DFT results

| Crystal | Symmetry | System | Method | Remark | Result | measured |
|---|---|---|---|---|---|---|
| MgIrRhAl | F-43m, #216 | +3% biaxial strain in the (001) plane | SCAN | - | electronic density of states near the Fermi level (within about 0.2 eV) 0.256 states/eV per atom; average vF 9.698 10⁵ m/s; elastic strain energy 28.88 meV per atom; direction-averaged in-plane stress σip (positive for tension) 11.12 GPa | - |
| TiOF | P41212, #92 | - | LDA | - | electronic density of states near the Fermi level (within about 0.4 eV) 0.663 states/eV per atom; spin polarization around the Fermi energy 57.00 %; highest spin moment of any atom 0.972 μ_B | - |
| Ti6C5S | C2/m, #12 | - | SevenNet-0 (machine-learned potential) | - | isotropic shear modulus μ (Hill approximation) 139.9 GPa; modulus of elasticity (Hill average) 351.0 GPa; νH 0.255; polycrystalline longitudinal elastic wave velocity vl 9.376 km/s; polycrystalline shear wave velocity 5.379 km/s; ΘD (elastic) 803.4 K | - |
| CI4 | I-42m, #121 | - | LDA | doubtful: it relaxed to a cell whose proportions differ from the given one's by over 8% | CBM effective mass 0.50 m₀ | - |
| AuCu3 | Pmm2, #25 | - | GGA-PBEsol | - | atomic volume 13 A^3/atom | AuCu3 (Pm-3m): volume 13.08 Å³/atom (diffraction) |
| U2Hf | P6/mmm | - | HSE | - | lowest optical phonon frequency at Γ (imaginary shown as negative) 97.43 cm⁻¹ | - |
| ordered AlP0.5Sb0.5 | Fdd2, #43 | I-42d order | HSE | - | cell parameter a 8.231 Å; lattice constant b 8.232 Å; lattice parameter c 11.55 Å; crystal density 3.510 g/cm3; mean nearest-neighbour distance 2.456 Å | - |
| Ta2VRu3 | P63/mmc, #194 | on the lattice of Ta2VFe3 | r²SCAN | - | mean nearest-neighbour distance 2.545 Å; ⟨d⟩ from the Ru site to its 12 NNs 2.658 Å | - |
| ordered Rb0.4Na0.6Br | C2/m, #12 | +1% uniaxial strain along [001], other dimensions held | GGA-PBEsol | - | mh* (harmonic average over directions) 1.270 m₀; elastic strain energy 0.149 meV per atom; uniaxial stress (tension positive) 0.275 GPa | - |
| Cu6Sn | R-3m, #166 | - | r²SCAN | - | atomic volume 13 A^3/atom | - |
| BaSrAl4S8 | C222, #21 | -2% biaxial strain in the (100) plane | PET-MAD-S 1.6 (machine-learned potential) | - | atomic volume 24 A^3/atom | - |
| RhNi7 | Fm-3m, #225 | - | r2SCAN+rVV10 | - | electronic density of states near the Fermi level (within about 0.2 eV) 1.191 states/eV per atom; spin polarization around the Fermi energy -73.91 %; highest spin moment of any atom 0.877 μ_B | - |